Simulation summary

We ran r2SCAN+U on monoclinic MnRuOCl4 (space group C2/m) and found that its calculated energy gap is 0.74 eV.
We ran DFT-r2SCAN on CdSiP2 (space group I-42d) and found that its mass per unit volume is 3.96 g/cc, its decomposition energy (negative if stable) is -114 meV atom⁻¹ and its atomisation energy per atom is 3.42 eV atom⁻¹. In the lab, it shows a density of 4 g/cm³ (chalcopyrite).
We ran DFT-r2SCAN on cubic Ti6ZnGa (space group Fm-3m) and found that its maximum local magnetic moment is 0.57 μB, its spontaneous magnetization is 0.00 T, its absolute spin polarisation at the Fermi level is 0.0 % and its lowest energy among non-FM spin configurations, referenced to FM is -13 meV per magnetic atom.
We ran DFT-PBE on rhombohedral LuOCl (lutetium oxide chloride) (space group R-3m) and found that its magnetic moment per atom is 0.00 μ_B/atom.
When Mn2Hg15S3 (space group C2/m) is calculated with r2SCAN+rVV10, the enthalpy of formation is -0.22 eV atom⁻¹.
When CaMnSi (space group P4/nmm) is calculated with DFT-r2SCAN, the maximum local magnetic moment is 3.75 μB, the spontaneous magnetization is 0.00 T and the lowest energy among non-FM spin configurations, referenced to FM is -297.1 meV per magnetic atom. In experiments on CaMnSi (P4/nmm), the ordered moment is 3.3 μB (for Mn, roughly, by neutron diffraction).
We ran r2SCAN+D4 on rhombohedral ZnMoO4 (zinc molybdenum oxide) (space group R-3) and found that its magnetic moment per atom is 0.00 μ_B/atom.
We ran rev-vdW-DF2 on alpha-argentic fluoride (space group Pbca) and found that its enthalpy of formation is -1.19 eV atom⁻¹. Experimentally, it has a formation enthalpy of -354 kJ/mol (298.15 K).
When tetragonal AgMnSe2 (space group I-42d) is calculated with r2SCAN+rVV10, the mass per unit volume is 5.42 g/cc, the decomposition energy (negative if stable) is 99 meV atom⁻¹, the atomisation energy per atom is 3.45 eV atom⁻¹ and the density of states at the Fermi energy is 0.39 per eV per atom.
When orthorhombic Fe3NiZnB4 (space group Imm2) is calculated with DFT-r2SCAN, the volume is 8.7 Å3/atom.
We ran DFT-r2SCAN on orthorhombic Li2NiF4 (dilithium nickel tetrafluoride) (space group Imma) and found that its mass per unit volume is 3.50 g/cc, its decomposition energy (negative if stable) is 6 meV atom⁻¹ and its atomisation energy per atom is 4.39 eV atom⁻¹. Experiment gives Li2NiF4 (inverse spinel, Fd-3m) a density of 3.44 g/cm³.
We ran r2SCAN+U on monoclinic Sr2FeO4 (space group C2/m) and found that its enthalpy of formation is -2.31 eV atom⁻¹.
When tetragonal K3Ti2V2F13 (space group I4/mmm) (double counting: following, kelvin: 600) is calculated with PBEsol+DMFT at 600 K, paramagnetic, the largest long-lived local moment along one axis in paramagnetic DMFT is 3.0 μB and the largest equal-time local moment along one axis in DMFT is 3.00 μB.
We ran DFT-r2SCAN on cubic PdBe3B (space group P213) and found that its enthalpy of formation is 0.04 eV atom⁻¹.
We ran DFT-PBE on tetragonal CdMn2O4 (cadmium manganite) (space group I41/a) and found that its mass per unit volume is 5.58 g/cc and its atomisation energy per atom is 4.50 eV atom⁻¹. Experimentally, CdMn2O4 (I41/amd) has a density of 5520 kg/m³.
We ran DFT-r2SCAN on tetragonal ScCrFeSi2 (space group P4/nmm) and found that its enthalpy of formation is -0.46 eV atom⁻¹.